ordered Ba0.5Ca0.5VNiSb2 (space group C222, #21) by PBEsol → E_form -0.4 eV/atom
Nb2Ta2CN2 (space group Imm2, #44) by HSE06 → cell volume per atom 12 Å3/atom
NbHgI4 (space group C2/m, #12) by rVV10 → DOS within ~0.2 eV of E_F 0.525 states/eV per atom, isotropic shear modulus μ (Hill approximation) 7.01 GPa, Young's modulus E in the Hill approximation 17.64 GPa, Poisson's ratio (Hill) 0.258
Fe2P-type Pd2Ge, (0001) biaxial strain, ε = -2% by r2SCAN → out-of-plane strain ε_⊥ for the (0001) orientation 3.457 %
CaLaRuCu (space group Amm2, #38) by HSE06 → softest optical mode frequency at q = 0 (negative if unstable) 59.92 cm^-1
MgV4InN2 (space group P-6m2, #187) by HSE06 → calculated band gap E_g 0.0 eV
TiSi3C4 (space group R3m, #160), at a pressure of 4 GPa by r2SCAN → lattice constant a 3.108 angstrom, c 30.99 angstrom, mass density 3.461 g/cm3, mean NN distance 1.892 angstrom, minimum first-shell coordination distance d_min of Ti 1.972 angstrom, distance from Ti to its farthest first-shell neighbor 2.065 angstrom
Ba2CeRuO6 (space group Fm-3m, #225) by MGGAC → DOS within ~0.2 eV of E_F 0.411 states/eV per atom, spin polarisation of the electronic states near the Fermi level -99.99 %, highest spin moment of any atom 1.546 Bohr magnetons
YVSe4 (space group I4_1/a, #88) by r2SCAN → m_e* 1.40 m₀
CoPtSi4 (space group P4/mmm, #123) by HSE06 (remark: doubtful) → DOS within ~0.4 eV of E_F 0.223 states/eV per atom
B2NP (space group Pmn2_1, #31), -1.5% uniaxial strain parallel to [010] by GFN1-xTB (tight binding) → calculated band gap E_g 2.1 eV
ordered ZnSe0.8Te0.2 (space group Imm2, #44) by Stillinger-Weber (force field) → cell volume per atom 24 Å3/atom
HfV2O4 (space group Imma) by HSE06 → calculated minimum direct energy gap 3.483 eV, highest spin moment of any atom 2.251 Bohr magnetons
InAlSTe (space group Pm) by PBEsol → bulk modulus B 28 GPa
defect chalcopyrite CoGa2S4 by HISS → calculated band gap E_g 3.6 eV
InS (space group P6_3/mmc, #194) by HSE06+D3 (remark: without LO-TO splitting) → highest Γ-point phonon frequency 299 cm^-1 [lab value: InS (Pnnm): highest zone-centre phonon 317.6 cm⁻¹ (single crystal, 300 K, Raman scattering)]
WCu2Ni (space group I4/mmm, #139) by SCAN → DOS within ~0.2 eV of E_F 0.588 states/eV per atom, average electron speed at the Fermi level 2.977 10⁵ m/s
TaAu5 (space group C2/m), at 3 GPa by r2SCAN → DOS within ~0.2 eV of E_F 0.413 states/eV per atom
LaAu4In2 (space group I4/mmm, #139) by r2SCAN → E_form -0.6 eV/atom
SnGe2C (space group R3m, #160) by PET-OMat-S (machine-learned potential) → bulk modulus B 77 GPa
Sr2Bi2O7 (space group Imma, #74), -0.8% uniaxial strain parallel to [001] by CHGNet 0.3.0 (machine-learned potential) (remark: without LO-TO splitting) → highest Γ-point phonon frequency 579 cm^-1
Sr4PbTe5 (space group I4/m) by HSE12s → calculated band gap E_g 2.3 eV
RhSn2 (space group I4/mcm, #140) by PBEsol+DMFT → calculated band gap E_g 0.0 eV [lab value: band gap 0 eV (C16, a metal, no gap)]
Cs2KBr3 (space group P-3m1, #164) by PBEsol → m_e* 0.37 m₀
inverse Heusler Mn2NiSn by r2SCAN (remark: not the ground state) → cell volume per atom 15 Å3/atom
MoSe2 (space group P63mc) by PBEsol+DMFT → maximum PM-phase persistent d-shell moment 0.059 Bohr magnetons, highest instantaneous on-site magnetic moment of the d electrons 1.796 Bohr magnetons, QP mass enhancement 1.121
In2GaTe2Se (space group P-3m1, #164), (11-20) biaxial strain, ε = -1.5% by PBEsol → Drude ħω_p (rms average over x, y and z) 6.382 eV, bulk resistivity × MFP, directional mean 12.05 10⁻¹⁶ Ω m², total energy per atom referenced to zero strain 2.890 meV atom⁻¹, average in-plane stress (tensile positive) -1.233 GPa
Mg3Al2O6 (space group R3m, #160) by PBEsol → m_e* 0.34 m₀
rhombohedral graphite (C) (space group R-3m), +2.25% shear strain between [1-100] and [11-20] by LDA → calculated band gap E_g 0.0 eV [lab value: unstrained C (phase not stated): band gap 5.47 eV (indirect)]
Mg2PtSi (space group P63/mmc) by r2SCAN-L → E_form -0.6 eV/atom
KHBr2 (space group R-3m) by HSE06 → m_e* 0.44 m₀
LiNbO2 (space group P6_3/mmc, #194) by HISS (remark: without LO-TO splitting) → highest Γ-point phonon frequency 758 cm^-1